Crystal; Space group; System; Method; Result; experiment
KBi2; Fd-3m; -; optB88-vdW; theoretical band gap 0.0 eV; band gap 0 eV (a metal, no gap)
CsKH2; P4/mmm; -; DFT (PBEsol); theoretical band gap 1.8 eV; -
ordered ZnS₀.₅Te₀.₅; R3m; +0.75% (0001) biaxial strain; DFT (PBEsol); "transverse speed of sound in a polycrystal 2.313 km/s; elastic Debye temperature 267.8 K"; -
ZrVB2; P4/mmm; -; PW91; "density of states within about 0.2 eV of the Fermi level 0.380 states/eV per atom; mean Fermi velocity 6.179 10⁵ m/s"; -
1T-tin(IV) sulfide; -; +1% (0001) biaxial strain; PBE+D3; "hole mass (harmonic mean over directions) 0.545 m_e; energy relative to the unstrained cell 2.047 meV/atom; mean in-plane stress, positive in tension 1.398 GPa"; -
GaBP₂; P3m1; -; r2SCAN meta-GGA; volume 16 Å³/atom; -
TiNb₂; P-3m1; constrained to the TiW₂ lattice; DFT (PBEsol); elastic Debye temperature 315.2 K; -
SrRh₂; Fd-3m; -; r2SCAN meta-GGA; "density of states within about 0.2 eV of the Fermi level 1.028 states/eV per atom; Drude plasma energy (mean over directions) 4.476 eV; resistivity times mean free path, ρλ (mean over directions) 9.468 10⁻¹⁶ Ω m²"; -
HfPt₂Sn; Fm-3m; constrained to the HfNi₂Sn lattice; r2SCAN meta-GGA; "density of states within about 0.2 eV of the Fermi level 0.427 states/eV per atom; mean Fermi velocity 6.992 10⁵ m/s"; -
B₂AlN₃; I-4m2; -; GW (G0W0 from PBE); theoretical smallest direct gap 5.109 eV; -
RbYS₂; R-3m; -2% (0001) biaxial strain; DFT (PBEsol); strain normal to the (0001) plane 1.261 %; -
zinc-blende cadmium selenide; -; under uniaxial strain of -1.6% in the [001] direction; DFT (PBEsol); theoretical band gap 0.4 eV; unstrained CdSe (zincblende, F-43m): band gap 1.67 eV
Mo (molybdenum); -; -; DFT (PBE); density of states within about 0.4 eV of the Fermi level 0.663 states/eV per atom; -
HfSiC₂; P-4m2; -; PET-OMAD-S (machine-learned potential); lowest optical phonon at the zone centre (negative if imaginary) 208.1 cm⁻¹; -
Li₂AuGa; F-43m; -; PET-OMAD-S (machine-learned potential); bulk modulus 67 GPa; -
rutile stannic oxide; -; -; GW (G0W0 from PBE); theoretical band gap 2.3 eV; band gap 3.6 eV (tetragonal)